FePd3 (P63/mmc), Co substituting for Fe, 1 in 6 by PET-OMat-S (machine-learned potential) -> substitution energy E_sub 0.59 eV
CoNi2InSb (P-6m2), neutral In self-interstitial (In_i), 30-atom host supercell by r²SCAN -> max. displacement of host atoms 2.578 Å
ordered Cd0.75Zn0.25S0.75Te0.25 (P3m1), neutral Te-on-S antisite defect (TeS) (next to 4 Cd), relative to the pure elements, supercell of 32 atoms by mBEEF (remark: doubtful: it includes the strain energy of another functional's geometry) -> ΔE_f 0.78 eV
Hf2Ti3CN4 (I4mm) by r2SCAN+SOC (remark: doubtful: it includes the strain energy of another functional's geometry) -> E_f -1.75 eV/atom
tetragonal strontium molybdate(VI), Ru atom occupying a Sr lattice site (RuSr), 1 out of 4 by HISS (remark: doubtful) -> calculated largest eigenvalue gap in the neighborhood of the Fermi level 3.761 eV
BeGeN2 (Pna21), (100) surface plane, 10.3 Å thick film by GGA-PBEsol -> ionization energy 5.53 eV
AuSn (Pnma) by HSE -> near-Fermi-level density of states (DOS, window half-width ≈ 0.2 eV) 0.382 states/eV per atom
Sc4PdIn3 (P4/mmm), (110) surface plane, 11.6 Å thick film by r2SCAN+D3(BJ) -> near-Fermi-level density of states (DOS, window half-width ≈ 0.2 eV) 0.706 states/eV per atom
Ca5Bi3O (Fmmm), W atom occupying a Bi lattice site (WBi) (9-fold site), 1 out of 12 by PET-MAD-S 1.6 (machine-learned potential) -> substitution energy E_sub 7.46 eV
Au2Cu (I4/mmm), (001) surface plane, 16.5 Å thick film by HSE -> calculated bandgap 0.00 eV
Nb2RuAl3, (10-10) thin film, film thickness ~13 Å, plane indexed on the ordered lattice, Ge replacing the outermost Al atoms by HSE -> vacuum work function 4.06 eV
Cs2Cd2SPo2 (C2/m), (010) surface plane, 4.7 Å thick film by HSE -> surface energy per unit area 0.23 J m-2
ordered Ta0.25Nb0.75As0.5P0.5 (C2), neutral vacant As site (VAs) (site 2 of 2), 32-atom host supercell by rev-vdW-DF2 -> near-Fermi-level density of states (DOS, window half-width ≈ 0.4 eV) 0.398 states/eV per atom
wurtzite zinc telluride, Sn atom occupying a Zn lattice site (SnZn), 1 out of 18 by rVV10 -> calculated largest eigenvalue gap in the neighborhood of the Fermi level 0.261 eV, calculated occupied-unoccupied gap 0.261 eV [lab value: ZnTe (P63mc): band gap 2.3 eV (nanostructure, micro-photoluminescence of single nanowires at room temperature)]
Zr3As2, (001) film, about 10 Å thick by r²SCAN -> vacuum work function 3.96 eV
Fe3Ir (R-3m), neutral vacant Ir site (VIr), 32-atom host supercell by r²SCAN -> average nearest-neighbor outward relaxation at the defect site -0.107 Å, max. displacement of host atoms 0.110 Å